Calculated properties

r2SCAN meta-GGA run on Ta2AsP in P-6m2 (remark: without LO-TO splitting) finished: maximum zone-center phonon frequency (no LO-TO splitting) = 370 1/cm
r2SCAN meta-GGA run on HgZn2SeTe2 in P3m1, No. 156, +1.5% equibiaxial strain in (10-10) (remark: without LO-TO splitting) finished: maximum zone-center phonon frequency (no LO-TO splitting) = 207 1/cm
r2SCAN meta-GGA run on SnMg in Fm-3m, No. 225 (remark: without LO-TO splitting) finished: maximum zone-center phonon frequency (no LO-TO splitting) = 207 1/cm
PET-OMat-S (machine-learned potential) run on MnCoTe2 in P-3m1, No. 164 (remark: without LO-TO splitting) finished: maximum zone-center phonon frequency (no LO-TO splitting) = 174 1/cm
DFT-LDA run on yttrium disilicide (YSi2) in P6/mmm, No. 191 (remark: without LO-TO splitting) finished: maximum zone-center phonon frequency (no LO-TO splitting) = 429 1/cm
PET-OMAD-S (machine-learned potential) run on TiSiC2 in P63mc (remark: without LO-TO splitting) finished: maximum zone-center phonon frequency (no LO-TO splitting) = 784 1/cm
PET-OMat-S (machine-learned potential) run on L21 Ni2MnGa (remark: without LO-TO splitting) finished: maximum zone-center phonon frequency (no LO-TO splitting) = 249 1/cm
PET-OMat-S (machine-learned potential) run on ordered Sc0.625In0.375N in Pmm2, No. 25 (remark: without LO-TO splitting) finished: maximum zone-center phonon frequency (no LO-TO splitting) = 582 1/cm
DFT (PBEsol) run on Sn3SeTe2 in P-3m1, No. 164 (remark: without LO-TO splitting) finished: maximum zone-center phonon frequency (no LO-TO splitting) = 142 1/cm
DFT (PBE) run on ordered Ge0.625Si0.375 in P3m1, No. 156 (remark: without LO-TO splitting) finished: maximum zone-center phonon frequency (no LO-TO splitting) = 391 1/cm
DFT (PBE) run on zinc-blende BP in F-43m (remark: without LO-TO splitting) finished: maximum zone-center phonon frequency (no LO-TO splitting) = 800 1/cm; vs measured: highest zone-centre phonon = 794 cm⁻¹ (zinc blende, 300 K, Raman scattering)
DFT (PBE) run on silver aluminum telluride (AgAlTe2) in I-42d, No. 122, (001) in-plane biaxial strain of +1.6%, no out-of-plane cell relaxation (remark: without LO-TO splitting) finished: maximum zone-center phonon frequency (no LO-TO splitting) = 290 1/cm